DFT results

Measurements on MoP (P-6m2) find a volume of 14.35 Å³/atom (diffraction). MoP (space group P-6m2) was studied in LAK, where its volume equals 14.8 Å³/atom. Within rSCAN, fluorite-type SiO2 (remark: doubtful: it includes the strain energy of another functional's geometry) is found to have an energy relative to the Pna21 structure of 1286 meV/atom. Cd2AsI (space group R3m) was studied in PBE+D3(BJ) (remark: doubtful), where its shear modulus (Hill average) equals 6.18 GPa, its Young's modulus (Hill average) equals 17.19 GPa, its elastic constant C11 equals 54.91 GPa, its elastic constant C12 equals 39.01 GPa, its elastic constant C13 equals 9.80 GPa and its elastic constant C33 equals 33.06 GPa. Experimentally, NiSi (Pnma) has a formation enthalpy of -86.3 kJ/mol. MnP-type NiSi (space group Pnma) was studied in DFT-PBE (remark: doubtful: it includes the strain energy of another functional's geometry), where its formation energy equals -0.48 eV/atom. Within PET-OMAD-S+D3(BJ) (machine-learned potential), ordered WSe1.25Te0.75 (space group P3m1) (-3.6% biaxial strain in the (0001) plane) is found to have an energy relative to the unstrained cell of 38.94 meV/atom and a mean in-plane stress, positive in tension of -8.832 GPa. Within DFT-PBEsol, CaPbHf2O6 (space group P4/mmm) (remark: doubtful) is found to have a mean electron effective mass of 0.46 m_e. Within DFT-PBE, Zr6SiGeO16 (space group C2) is found to have a hole mass (harmonic mean over directions) of 2.142 m_e. Within bond-order (force field), Cd2SeTe (space group P3m1) is found to have a volume of 30.7 Å³/atom.